compound	space group	system	functional	remark	result	measured
Ge1 Sb2 Te4	-	two-dimensional (2D) nanosheet	r²SCAN+rVV10	doubtful	ionization energy 4.74 eV	-
ordered Mg0.25Zn0.75O	R3m	uniaxial [1-100] strain of +1%	GGA-PBEsol	-	calculated band gap 0.97 eV	Mg0.25Zn0.75O (alloy, P63mc): band gap = 3.83 eV (film, optical absorption)
Lu2GaAlO6	R3	-	SevenNet-l3i5 (machine-learned potential)	-	elastic constant C44 75.41 GPa; Poisson's ratio (Hill average) 0.326; longitudinal speed of sound in a polycrystal 5.846 km/s; transverse speed of sound in a polycrystal 2.969 km/s; elastic Debye temperature 440.3 K	-
Co3 Cu2	P-3m1	uniaxial [0001] strain of +2.4%	MEAM (force field)	-	energy relative to the unstrained cell 4.587 meV/atom; uniaxial stress, positive in tension 5.354 GPa	-
Mg1 O2 Sn1	P21/m	under +1.2% shear between [001] and [010]	HSE06@PBE	-	calculated band gap 2.58 eV	-
Ba3 O7 Pb2	Fmmm	at the lattice parameters of Ba3Ti2O7	AM05	-	electron effective mass 0.30 electron masses	-
ordered InP0.5As0.5	Cm	uniaxial [100] strain of +2%	GGA-PBE	-	energy relative to the unstrained cell 2.564 meV/atom; uniaxial stress, positive in tension 1.487 GPa	-
Al3 As2 P1	I-4m2	+3.6% [001] uniaxial strain, lateral dimensions fixed	GGA-PBE	-	mean distance to the nearest neighbour 2.468 Å; shortest distance from P to its first shell of neighbours 2.438 Å; longest distance from P to its first shell of neighbours 2.438 Å	-
Co1 Mn1 Ni6	P4/mmm	uniaxial [110] strain of -3%	GGA-PBEsol	-	lattice constant a 3.432 Å; lattice constant c 7.122 Å; density 9.229 g/cm³; mean distance to the nearest neighbour 2.391 Å; shortest distance from Mn to its first shell of neighbours 2.391 Å; longest distance from Mn to its first shell of neighbours 2.500 Å	-
Cl1 Cu1 Mg1 P1	Pmm2	at 1.5 GPa	DFT-LDA	-	volume 19.9 Å³ per atom	-
Ge1 H2	P43212	-	rev-vdW-DF2	-	volume 12.8 Å³ per atom	-
Al1 Ga1 O6 Zn3	R3m	-	SevenNet-l3i5+D3(BJ) (machine-learned potential)	-	bulk modulus 165 GPa	-
ordered HgS0.5Se0.5	P3m1	(0001)-plane biaxial strain: -3%	DFT-LDA	-	energy relative to the unstrained cell 13.96 meV/atom; mean in-plane stress, positive in tension -2.668 GPa	-
Cr1 N2 Ta1	Imm2	-	PET-OMat-S (machine-learned potential)	-	volume 9.6 Å³ per atom	-
Hf2ZrSSe5	P3m1	-0.8% biaxial strain in the (0001) plane	MACE-MPA-0+D3(BJ) (machine-learned potential)	-	energy relative to the unstrained cell 1.276 meV/atom; mean in-plane stress, positive in tension -1.094 GPa	-
C2 Ta1 W1	C2/m	under +1.5% shear between [001] and [010]	r2SCAN meta-GGA	-	density of states within about 0.4 eV of the Fermi level 0.367 states/eV per atom; energy relative to the unstrained cell 0.478 meV/atom; shear stress 1.658 GPa	-
Al3 As1 Sb2	P3m1	(10-10)-plane biaxial strain: -2%	GW (G0W0 from PBE)	-	calculated band gap 1.03 eV	-
WSnO4	Pnna	-	HSE06@PBE	-	calculated smallest direct gap 2.215 eV	WSnO4 (β, P213): optical gap = 2.91 eV (powder, microcubes)
Ga3Al2As4Sb	R3m	+2.4% biaxial strain in the (0001) plane	GGA-PBEsol	-	volume 24.8 Å³ per atom	-
Hf1 O8 Si1 Sn2	Cmm2	uniaxial [010] strain of -1.5%	SevenNet-l3i5+D3(BJ) (machine-learned potential)	-	volume 11.1 Å³ per atom	-
Sb1 Sc1 Se2 Te1	-	two-dimensional (2D) nanosheet	HSE06 hybrid DFT	-	calculated band gap 1.06 eV	-
tetragonal PtS	-	(001)-plane biaxial strain: +2%	SevenNet-0 (machine-learned potential)	-	lowest optical phonon at the zone centre (negative if imaginary) 71.91 cm⁻¹	-
Mo1 N3 W2	P-6m2	-	GGA-PBEsol	-	volume 10.1 Å³ per atom	-
Hf3ZrO8	Pmm2	+3% biaxial strain in the (010) plane	GGA-PBEsol	doubtful	electron effective mass 1.03 electron masses	-